Ti₄N₃ (Cmmm) by r2SCAN (remark: without LO-TO splitting) → highest zone-center phonon 630 cm⁻¹
Hf₆ON (R3̄) by r2SCAN (remark: without LO-TO splitting) → highest zone-center phonon 534 cm⁻¹
KCaMnCl₅ (C2/c) by r²SCAN+U+rVV10 (remark: has imaginary modes; without LO-TO splitting) → highest zone-center phonon 320 cm⁻¹
MgNiP₄O₁₂ (C2/c) by r²SCAN+U (remark: without LO-TO splitting) → highest zone-center phonon 1342 cm⁻¹
NiB (Pnma) by r2SCAN (remark: without LO-TO splitting) → highest zone-center phonon 792 cm⁻¹
BaVMoO₆ (C2) by r²SCAN+U (remark: has imaginary modes; without LO-TO splitting) → highest zone-center phonon 769 cm⁻¹
Cs₂Sn(NH₂)₆ (P3̄) by r²SCAN+rVV10 (remark: without LO-TO splitting) → highest zone-center phonon 3513 cm⁻¹
MgCrTiS₄ (Imma) by r2SCAN (remark: has imaginary modes; without LO-TO splitting) → highest zone-center phonon 386 cm⁻¹
BaFeF₄ (Cmc2₁) by PBEsol+U (remark: without LO-TO splitting) → highest zone-center phonon 467 cm⁻¹
La4MgSi3O13 (P63) by r2SCAN (remark: without LO-TO splitting) → highest zone-center phonon 1025 cm⁻¹
rutile ZnF₂ (P4₂/mnm) by r2SCAN (remark: without LO-TO splitting) → highest zone-center phonon 521 cm⁻¹; vs measured: highest zone-centre phonon 522 cm⁻¹ (polarized Raman scattering at room temperature)
Zn₂NiTa₂O₈ (C2/c) by r²SCAN+U (remark: without LO-TO splitting) → highest zone-center phonon 857 cm⁻¹